Calculated properties

compound, symmetry, experimental value, theory, formation energy [eV per atom]
Mg2Pt, "Fddd, no. 70", "Mg2Pt (I4/mcm): formation enthalpy -195.6 kJ/mol (powder, 298 K, solution calorimetry in tin)", r2SCAN, -0.73